1. ZrO (P4/nmm): DFT-HSE06 cell volume per atom 13 Å^3/atom [experiment: ZrO (Fm-3m): volume = 12.33 Å³/atom (diffraction)]